Computed values

C14 ZrMn2 by DFT-PBEsol → magnetic moment 0.3 μB/atom
cubic perovskite SrMnO3 by DFT (r2SCAN) (remark: not the ground state) → magnetic moment 0.6 μB/atom
PAsO4 (Pnma) by PBE+rVV10L → calculated smallest valence-to-conduction band gap at the same k-point 4.854 eV
CoPtB (Ima2), in the unit cell of CoNiB by DFT-PBE → electronic density of states near the Fermi level (within about 0.2 eV) 0.661 states/eV per atom
NaBiTi2O6 (C2/m), -2% biaxial strain in the (100) plane by CHGNet 0.3.0 (machine-learned potential) → E_strain 4.421 meV atom⁻¹, mean in-plane normal stress in the tension-positive convention -2.263 GPa
ordered Sc0.2In0.4Al0.4N (R3m) by MS2 → heat of formation -0.8 eV atom⁻¹
beta-tridymite SiO2, (11-20) plane strained biaxially by -3%, remaining dimensions unchanged by PBE+D4 → CBM effective mass 0.61 m₀; vs experimental value: SiO2 (amorphous): electron mass = 0.5 m_e (film, tunnelling effective mass, thermally grown thin oxide, Fowler-Nordheim tunnelling)
ordered Ta0.5Nb0.5Co2 (R-3m), (0001) plane strained biaxially by +4.5% by DFT-PBEsol (remark: doubtful) → E_strain 66.22 meV atom⁻¹
TiCu (P-6m2) by MACE-MPA-0 (machine-learned potential) → heat of formation 0.1 eV atom⁻¹; vs experimental value: TiCu (P4/nmm): formation enthalpy = -0.1153 eV/atom (calorimetry)
SnGeO4 (Cmmm), +2.4% uniaxial strain along [010] by DFT (r2SCAN) (remark: without LO-TO splitting) → top zone-centre optical mode 785 cm⁻¹
Rb2Mg2SbBi (P4mm) by DFT-PBE → CBM effective mass 0.09 m₀
InGaAlP3 (P3m1), (0001) plane strained biaxially by +2% by DFT-PBEsol → ε⊥ (normal to the (0001) plane) -1.063 %
Co2Au3 (R-3m) by MACE-MPA-0 (machine-learned potential) → heat of formation 0.3 eV atom⁻¹
ordered Ga0.75Al0.25N (P-43m), (110) plane strained biaxially by +2% by PET-OMat-S (machine-learned potential) → mean atomic volume 12 Å3/atom
WVS2Se2 (P3m1), (0001) plane strained biaxially by +2% by SCAN → magnetic moment 0.2 μB/atom
CdPbSSe (R3m), (0001) plane strained biaxially by +1.6% by DFT-PBE → E_strain 3.273 meV atom⁻¹, mean in-plane normal stress in the tension-positive convention 1.321 GPa